Calculated properties

anisotropic Eliashberg theory in r²SCAN gives cubic ThCu2In (space group Fm-3m, cubic) a superconducting transition temperature from anisotropic Eliashberg theory with the r2SCAN functional of 0.9 K.
r2SCAN gives BaMg5Sn2 (space group P4/mmm) a magnetic moment of 0.00 μB per atom.
r2SCAN gives Ca2BeN2 (space group P21/c) an electron density-of-states effective mass of 1.19 m_0, a hole density-of-states effective mass of 1.19 m_0, a closest approach in energy of the next band to the lowest conduction band in the vicinity of the CBM of 0.13 eV, an electron effective mass in the lightest direction of 0.94 m_0, an electron effective mass in the heaviest direction of 2.30 m_0 and a splitting between the spin-up and spin-down conduction band minima of 0.00 eV.
r2SCAN gives cubic FeCo3Ge (space group P2_13, cubic) a ρ_calc of 8.60 g/cm3, a ΔE vs. competing phases of 245 meV atom⁻¹, an energy of cohesion of 4.46 eV per atom and a D(E_F) of 0.74 per eV per atom.
r2SCAN predicts that Y2S (space group P4/nmm) has a bulk modulus K of 69 GPa.
Boltzmann equation in r²SCAN predicts that ilmenite-type magnesium metagermanate has a fractional contribution of intermode tunnelling to κ_ph at T = 300 K from the phonon Boltzmann equation in r2SCAN of 2.17 %, a max/min LTC anisotropy at 300 K (DFT-r2SCAN + BTE) of 1.26, a minimum over directions of the lattice thermal conductivity κ_l at 300 K from r2SCAN Boltzmann transport of 14.44 W/(m K), a r2SCAN BTE mode-averaged phonon linewidth normalized by frequency at 300 K of 1.16 % and an orientationally averaged κ_lat at 300 K from r2SCAN of 17.0 W/(m K).
r²SCAN+U gives TbFeO3 (space group Pnma) a ρ_calc of 7.69 g/cm3 and a ΔE vs. competing phases of -19 meV atom⁻¹. As measured, TbFeO3 (Pnma) has a density of 7.66 g/cm³ (orthorhombic perovskite).
r2SCAN gives cubic GaTa3N4 (space group Pm-3m, cubic) a magnetic moment of 0.00 μB per atom.
perturbation theory (r²SCAN) gives LiCuO (space group I4/mmm) an optical dielectric constant (AMSET input) of 5.5.
r2SCAN predicts that monoclinic Sc5P2S4 (space group C2/m, monoclinic) has a formation energy of -1.97 eV per atom.
r2SCAN predicts that rhombohedral Mn2Ru4GaGe (space group R-3m, rhombohedral) has a magnetic moment of 0.00 μB per atom.
perturbation theory (r²SCAN) predicts that orthorhombic CsYZnTe3 (space group Cmcm, orthorhombic) has an optical dielectric constant (AMSET input) of 6.1.
r²SCAN+rVV10 gives orthorhombic Cd2ZnSe3 (space group Cmc2_1, orthorhombic) (temperature: 300) a r2SCAN Boltzmann-transport lattice thermal conductivity κ_l along the best-conducting direction at 300 K of 4.65 W/(m K), a mean κ_lat at 300 K with no phonon–isotope scattering (r2SCAN phonon BTE) of 4.53 W/(m K), a Γ_4ph/Γ_total of heat-carrying phonons at 300 K (r2SCAN, BTE) of 24.0 %, a MFP below which phonons contribute 50% of κ_lat at 300 K (r²SCAN, BTE) of 177.1 nm, a κ_lat along the a axis at 300 K from the phonon Boltzmann equation in r2SCAN of 4.30 W/(m K) and a phonon thermal conductivity along b at 300 K from r²SCAN Boltzmann transport calculations of 4.50 W/(m K). Experiment gives Cd2ZnSe3 (alloy, P63mc) a thermal conductivity of 2.449 W/(m K) (295 K, photopyroelectric diffusivity and effusivity).
r2SCAN predicts that trigonal BaGaIO6 (0001) (space group P312, trigonal) has a γ_surf of 0.91 J m⁻².
r²SCAN+U predicts that triclinic SrCuO2(O2) (space group P-1, triclinic) has a bulk modulus K of 61 GPa.
r²SCAN+U predicts that YMnFeO5 (space group Pbam) has a volume per atom of 11.1 Å³/atom.
r²SCAN+rVV10 predicts that Th2Cu2Sn (space group P4/mbm) has a shear modulus G of 32 GPa and a Young's modulus of 86 GPa.
r2SCAN gives MgIn2O4 (space group Imma) a κ_lat along the a axis at 300 K from the phonon Boltzmann equation in r2SCAN of 19.26 W/(m K), a phonon thermal conductivity along b at 300 K from r²SCAN Boltzmann transport calculations of 21.55 W/(m K), a r2SCAN BTE lattice thermal conductivity along c at 300 K of 18.14 W/(m K), a MFP below which phonons contribute 50% of κ_lat at 300 K (r²SCAN, BTE) of 161.6 nm, a mean κ_lat at 300 K with no phonon–isotope scattering (r2SCAN phonon BTE) of 19.73 W/(m K) and a Γ_4ph/Γ_total of heat-carrying phonons at 300 K (r2SCAN, BTE) of 3.4 %.
r2SCAN gives cubic Ni6ZnSb (space group Fm-3m, cubic) a shear modulus G of 85 GPa and a Young's modulus of 222 GPa.
the Boltzmann equation for a metal (on r²SCAN's electron-phonon coupling, with PBEsol's spin-orbit correction) predicts that orthorhombic Hf3BN2 (space group Immm, orthorhombic) has a r2SCAN electron mean free path at 300 K, including any spin-orbit correction of 9.1 nm, a phonon-limited electrical resistivity at 300 K (r2SCAN, including any spin-orbit correction) of 16.59 μΩ cm, a r2SCAN square-wire resistivity ρ (w = 8 nm, T = 300 K, any SOC correction included) of 22.1 μΩ cm, a τ_Drude(300 K) of 10.67 fs, a r2SCAN electrical resistivity anisotropy ratio (max/min, including any SOC correction) of 1.43 and a phonon-limited resistivity at 300 K along the most conductive direction (r2SCAN, with any spin-orbit correction) of 13.89 μΩ cm.
r2SCAN gives Ti2VO5 (space group C2/c) a magnetic moment of 0.00 μB per atom.
HSE06 predicts that tetragonal CaZrV2O8 (space group I-4m2, tetragonal) has a calculated minimum direct band gap of 3.98 eV and a bandgap calculated with spin–orbit coupling (SOC) of 3.98 eV.
r2SCAN predicts that Nb4NiGe (space group P4/mcc) has a formation energy of -0.30 eV per atom.
Eliashberg theory (on r²SCAN's linear response, with PBEsol's spin-orbit correction) predicts that Ca10Bi4O3 (space group I4/mmm) has a Sommerfeld coefficient γ (r2SCAN, SOC-corrected where applicable) of 22.30 mJ/(mol K²), an anisotropic Eliashberg Tc with the r2SCAN functional (incl. SOC correction, if any) of 0.1 K, an electron-phonon interaction constant λ of 0.30, a superconducting critical temperature T_c (isotropic Migdal–Eliashberg, r2SCAN, with any spin–orbit coupling correction) of 0.0 K, a r2SCAN λ⟨ω²⟩ with spin-orbit correction where applied of 114 meV² and a logarithmic average phonon frequency ω_log in r2SCAN, including any spin-orbit correction of 13.9 meV.